## IrCoCdSi (space group P4mm), (110) surface, 8.0 Å film
PET-OMat-S (machine-learned potential) results
surface energy: 1.4 J/m2

## Fe2GeS2Se (space group Pc, monoclinic), (010) slab, 5.6 Å film
MACE-MPA-0 (machine-learned potential) results
surface energy: 0.9 J/m2

## Ga2AlInO6 (space group R3, rhombohedral), neutral Ga vacancy (site 2 of 2), 40-atom cell, from the pure elements
PBEsol results
E_f: 9.4 eV

## corundum-type gallium(III) oxide, (0001) slab, 9.0 Å film
PBEsol results
mean NN distance: 1.877 Å
distance between the top and bottom atomic planes of the slab: 6.844 Å
shortest interatomic distance d_min: 1.779 Å

## CdHgSSe (space group R3m, rhombohedral)
MACE-MPA-0 (machine-learned potential) results
volume: 29 Å³/atom

## BiSb3Se3Te3 (space group Cm, monoclinic), two-dimensional crystal, 1 layer
HSE06@PBE results
remark: doubtful
IP: 5.7 eV

## platinum diarsenide (PtAs2) (space group P-3m1, trigonal), (11-20) slab, 9.0 Å film
PBE results
mean NN distance: 2.491 Å
distance between the top and bottom atomic planes of the slab: 7.008 Å
shortest interatomic distance d_min: 2.464 Å

## GeSiO4 (space group Cmmm), (010) surface, 12.3 Å film
HSE06@PBE results
computed minimum direct band gap: 4.242 eV

## rock-salt tantalum monocarbide (space group Fm-3m, cubic)
PET-OMAD-S (machine-learned potential) results
volume: 11 Å³/atom
measured: volume = 11.04 Å³/atom (diffraction)

## BiTaSe4 (space group Cm, monoclinic), two-dimensional crystal, 2 layers
PBE results
electronic DOS in a window of about ±0.2 eV centered on the Fermi energy: 0.275 states/eV per atom

## wurtzite zinc(II) selenide (space group P63mc, hexagonal), (10-10) slab, 10.5 Å film
HSE06@PBE results
electron affinity (EA): 3.8 eV
measured: ZnSe (F-43m): electron affinity = 4.09 eV (300 K)

## thallous oxide (Tl2O) (space group R-3m, rhombohedral), two-dimensional crystal, 3 layers
HSE03 results
IP: 5.0 eV

## TaW3Se8 (space group P-6m2)
PBE results
remark: doubtful
electronic DOS in a window of about ±0.4 eV centered on the Fermi energy: 0.202 states/eV per atom

## tribarium silicate (Ba3SiO5) (space group I4/mcm, tetragonal)
vdW-DF-cx results
remark: doubtful: it includes the strain energy of another functional's geometry
heat of formation: -3.2 eV atom⁻¹

## Tl (space group Im-3m), (111) surface, 12.6 Å film
PBE results
remark: doubtful
electronic DOS in a window of about ±0.2 eV centered on the Fermi energy: 0.498 states/eV per atom

## Mg3ZnO4 (space group Pmmm, orthorhombic)
LAK results
remark: doubtful: it includes the strain energy of another functional's geometry
heat of formation: -2.7 eV atom⁻¹

## Sc4Ir7Si6 (space group Im-3m, cubic), Hf-for-Sc substitution, 1 in 8
rev-vdW-DF2 results
remark: doubtful: it includes the strain energy of another functional's geometry
substitution energy E_sub: 0.1 eV

## TlAlSSe (space group R3m, rhombohedral), neutral Tl on the Al site, 28-atom cell
PBEsol results
average outward movement of the atoms coordinating the defect site: 0.216 Å
maximum host-atom displacement: 0.229 Å

## TiSiC2 (space group P63mc, hexagonal), neutral Si on the C site (next to 3 Si and 1 Ti), 32-atom cell
PBEsol results
average outward movement of the atoms coordinating the defect site: 0.309 Å
maximum host-atom displacement: 0.717 Å

## NbPt2 (space group Immm, orthorhombic)
PBE results
a: 2.832 Å
b-axis length: 3.978 Å
unit-cell parameter c: 8.562 Å
ρ_calc: 16.63 g/cm³
mean NN distance: 2.812 Å
shortest interatomic distance d_min: 2.810 Å
measured: a = 2.801, b = 3.951, c = 8.459 Å (diffraction, on the paper's own axes)

## Sn3SSe5 (space group R3, rhombohedral), two-dimensional crystal, 1 layer
GLLB-SC results
computed E_gap: 1.7 eV
measured: bulk Sn3SSe5 (alloy, P-3m1): optical gap = 1.41 eV (300 K, piezoreflectance)

## tetragonal scheelite BiVO4 (space group I41/a)
BLYP results
remark: doubtful: it includes the strain energy of another functional's geometry
heat of formation: -2.0 eV atom⁻¹

## hafnium titanate (HfTiO4) (space group C2/m, monoclinic), (001) slab, 13.0 Å film
PBE results
surface energy: 1.1 J/m2

## Mo2CoS4 (space group C2/m)
PBEsol results
remark: doubtful: it includes the strain energy of another functional's geometry
heat of formation: -0.8 eV atom⁻¹